Calculated properties

formula	space group	case	method	remark	result	measured
stannite Cu2HgGeS4	I-42m	Pd substituting for Cu, 1 in 8	r2SCAN0	-	calculated maximum gap around the Fermi energy 0.384 eV; calculated ε(lowest unoccupied) − ε(highest occupied) 0.000 eV	undoped Cu2HgGeS4 (high-temperature orthorhombic, Pmn21): band gap 1.6 eV
SrCu2Se2	P-3m1	-	PBEsol+D3(BJ)	-	calculated maximum gap around the Fermi energy 0.356 eV; calculated ε(lowest unoccupied) − ε(highest occupied) 0.356 eV	-
Eu2H3Cl	P-3m1	substitutional bromine on the chlorine site, on 1 of 4 sublattice sites	HISS	-	calculated maximum gap around the Fermi energy 1.874 eV; calculated ε(lowest unoccupied) − ε(highest occupied) 1.874 eV; net magnetic moment of the simulation cell (spin only) 56 μ_B; largest atomic spin magnetic moment 6.818 μ_B	-
CaO4Cl2	-	neutral Ca vacancy in a sheet, 28-atom cell	HSE06	-	calculated maximum gap around the Fermi energy 3.959 eV; calculated ε(lowest unoccupied) − ε(highest occupied) 0.000 eV; net magnetic moment of the simulation cell (spin only) 2 μ_B; largest atomic spin magnetic moment 0.080 μ_B	-
BaAu2SiSe4	I222	neutral vacant barium site, 32 atoms/cell	TASK	-	calculated maximum gap around the Fermi energy 2.144 eV; calculated ε(lowest unoccupied) − ε(highest occupied) 0.000 eV	-
defect chalcopyrite zinc aluminum telluride	-	substitutional cadmium on the zinc site, on 1 of 5 sublattice sites	DD-PBE0	-	calculated maximum gap around the Fermi energy 2.390 eV; calculated ε(lowest unoccupied) − ε(highest occupied) 2.390 eV	-
CdZnS2	P-4m2	neutral S interstitial, 32-atom cell	r²SCAN	-	calculated maximum gap around the Fermi energy 1.647 eV; calculated ε(lowest unoccupied) − ε(highest occupied) 1.647 eV	-
ordered Zr0.25Ti0.75O2	P-4m2	-	HSE06	-	calculated maximum gap around the Fermi energy 3.596 eV; calculated ε(lowest unoccupied) − ε(highest occupied) 3.596 eV	-
K2SrSnBr6	R3	substitutional tellurium on the bromine site (site 2 of 2), 8.33% Te-doped	HSE06	-	calculated maximum gap around the Fermi energy 2.587 eV; calculated ε(lowest unoccupied) − ε(highest occupied) 1.036 eV; net magnetic moment of the simulation cell (spin only) 1 μ_B; largest atomic spin magnetic moment 0.322 μ_B	-
Li2MgZnN2	R3m	-	rMS-RPBEl	-	calculated maximum gap around the Fermi energy 1.337 eV; calculated ε(lowest unoccupied) − ε(highest occupied) 1.337 eV	-
MgAg2GeO4	I-4	substitutional gold on the magnesium site, on 1 of 4 sublattice sites	HISS	doubtful	calculated maximum gap around the Fermi energy 1.895 eV	-
MgCd3SeTe3	Amm2	-	HSE06	-	calculated maximum gap around the Fermi energy 1.562 eV; calculated ε(lowest unoccupied) − ε(highest occupied) 1.562 eV	-
K4Ta3NbO12	Im-3m	neutral native oxygen interstitial, 40 atoms/cell	DD-RSH-CAM	-	calculated maximum gap around the Fermi energy 4.093 eV; calculated ε(lowest unoccupied) − ε(highest occupied) 4.093 eV	-
CaF2	Fm-3m	K substituting for Ca, 25% K	r²SCAN	-	calculated maximum gap around the Fermi energy 7.610 eV; calculated ε(lowest unoccupied) − ε(highest occupied) 0.000 eV	undoped CaF2 (Fm-3m): band gap 11.92 eV
SrAg2SiSSe3	P1	-	HSE06	-	calculated maximum gap around the Fermi energy 1.177 eV; calculated ε(lowest unoccupied) − ε(highest occupied) 1.177 eV	-
ZnSb2Te	R3m	-	HSE06+D3(BJ)	-	calculated maximum gap around the Fermi energy 0.271 eV; calculated ε(lowest unoccupied) − ε(highest occupied) 0.271 eV	-
Zn2SnSe4	P-42m	-	HSE06	-	calculated maximum gap around the Fermi energy 1.355 eV; calculated ε(lowest unoccupied) − ε(highest occupied) 1.355 eV	-
magnesium dicarbide	P4_2/mnm	-	RS-DDH	-	calculated maximum gap around the Fermi energy 4.435 eV; calculated ε(lowest unoccupied) − ε(highest occupied) 4.435 eV	-
ReGe5N6O3	P1	far configuration	r2SCAN+rVV10	-	calculated maximum gap around the Fermi energy 1.940 eV; calculated ε(lowest unoccupied) − ε(highest occupied) 0.558 eV	-
high-temperature tetragonal niobyl phosphate	-	substitutional tantalum on the niobium site, on 1 of 4 sublattice sites	PBEsol	-	calculated maximum gap around the Fermi energy 3.260 eV; calculated ε(lowest unoccupied) − ε(highest occupied) 3.260 eV	-
LaTl5S4	P-1	-	GW (G₀W₀@r2SCAN)	-	calculated maximum gap around the Fermi energy 1.503 eV; calculated ε(lowest unoccupied) − ε(highest occupied) 1.503 eV	-
CuAu-ordered CuInS2	P-4m2	-	MS0	-	calculated maximum gap around the Fermi energy 0.301 eV; calculated ε(lowest unoccupied) − ε(highest occupied) 0.301 eV	CuInS2 (chalcopyrite, I-42d): band gap 1.53 eV (single crystal, 300 K, spectroscopic ellipsometry)
MgZn2S3	P31m	As substituting for S (next to 4 Zn), 1 in 18	HSE06	-	calculated maximum gap around the Fermi energy 2.663 eV; calculated ε(lowest unoccupied) − ε(highest occupied) 0.000 eV; net magnetic moment of the simulation cell (spin only) 1 μ_B; largest atomic spin magnetic moment 0.280 μ_B	-
Pb4Sn2SeTe5	P3m1	substitutional silver on the lead site (site 4 of 4), on 1 of 12 sublattice sites	vdW-DF-cx	-	calculated maximum gap around the Fermi energy 0.521 eV; calculated ε(lowest unoccupied) − ε(highest occupied) 0.000 eV	-
InGaAs2	Pmm2	P substituting for As (next to 3 Ga and 1 In), 1 in 12	r²SCAN	-	calculated maximum gap around the Fermi energy 0.335 eV; calculated ε(lowest unoccupied) − ε(highest occupied) 0.335 eV	Ga0.5In0.5As (alloy): band gap 0.8 eV (polycrystal, 100 K, direct, n = 5e16 to 2.5e18 cm-3, photoconductivity)
ordered ZnS0.5Se0.5	Pm	neutral vacant sulfur site (site 4 of 4), 32 atoms/cell	r2SCAN+D4	-	calculated maximum gap around the Fermi energy 1.883 eV; calculated ε(lowest unoccupied) − ε(highest occupied) 1.883 eV	-
NaAgMnTe2	P3m1	-	r2SCAN0	not the ground state	calculated maximum gap around the Fermi energy 2.366 eV; calculated ε(lowest unoccupied) − ε(highest occupied) 2.366 eV; largest atomic spin magnetic moment 4.701 μ_B	-
LiNbO3-type magnesium titanium trioxide	R3c	substitutional iridium on the magnesium site, on 1 of 8 sublattice sites	PBEsol	-	calculated maximum gap around the Fermi energy 1.797 eV; calculated ε(lowest unoccupied) − ε(highest occupied) 0.000 eV	undoped MgTiO3 (R-3): band gap 3.7 eV (298 K)
ordered Mg0.5Cd0.5S	P3m1	neutral vacant cadmium site (site 2 of 2), 32 atoms/cell	r²SCAN	-	calculated maximum gap around the Fermi energy 2.486 eV; calculated ε(lowest unoccupied) − ε(highest occupied) 0.000 eV	-
SrCrF5	C2/c	-	r2SCANh	-	calculated maximum gap around the Fermi energy 3.880 eV; calculated ε(lowest unoccupied) − ε(highest occupied) 3.880 eV; largest atomic spin magnetic moment 2.541 μ_B	-
strontium iron niobate	P2_1/c	neutral strontium-on-niobium antisite defect, 40 atoms/cell	HSE12	not the ground state	calculated maximum gap around the Fermi energy 1.815 eV; calculated ε(lowest unoccupied) − ε(highest occupied) 1.815 eV; net magnetic moment of the simulation cell (spin only) 17 μ_B	undoped Sr2FeNbO6 (cubic double perovskite, Fm-3m): band gap 2.06 eV
InGa7P6As2	Cm	-	r2SCAN+rVV10	-	calculated maximum gap around the Fermi energy 1.529 eV; calculated ε(lowest unoccupied) − ε(highest occupied) 1.529 eV	-